DFT results

Crystal & Symmetry & Case & Method & Mean atomic volume [Å^3/atom] & experiment \\
\hline
monoclinic NiPd$_2$PtSi$_4$ & Pm & under biaxial strain of -2% in the (001) plane & GGA-PBE & 14 & - \\
Hg6SSe2Te3 & P3m1 & - & GGA-PBEsol & 31 & - \\
Hf2TiGeO8 & Cm & - & r²SCAN & 13 & - \\
hexagonal MoP & P6$_3$/mmc & under 10 GPa pressure & GGA-PBE & 14 & MoP (P-6m2) at ambient pressure: volume = 14.35 Å³/atom (diffraction) \\
zinc-blende HgSe & F-43m & under biaxial strain of +1.2% in the (001) plane & LDA & 28 & unstrained HgSe (F-43m): volume = 28.07 Å³/atom (diffraction) \\
hexagonal ordered InSe$_{0.5}$S$_{0.5}$ & P-6m2 & - & SevenNet-0+D3(BJ) (machine-learned potential) & 28 & - \\
monoclinic Cd$_2$S$_3$SeSn$_2$ & Cm & under 2 GPa pressure & GGA-PBEsol & 22 & - \\
rhombohedral Li$_2$MnO$_8$V$_3$ & R3m & relaxed from R3 at 2 GPa & MACE-MPA-0 (machine-learned potential) & 11 & - \\
beta-Y2Si2O7 & C2/m & +0.8% biaxial strain in the (100) plane & MACE-MPA-0+D3(BJ) (machine-learned potential) & 13 & unstrained Y2Si2O7 (C2/m): volume = 12.91 Å³/atom (100 K, diffraction) \\
L10 CuAu & P4/mmm & - & GGA-PBE & 15 & volume = 14.39 Å³/atom (diffraction) \\
tetragonal AgCl$_6$Cs$_2$Tl & P4/mmm & - & GGA-PBEsol & 29 & - \\
orthorhombic O$_3$ScY & Pmm2 & - & GGA-PBE & 14 & - \\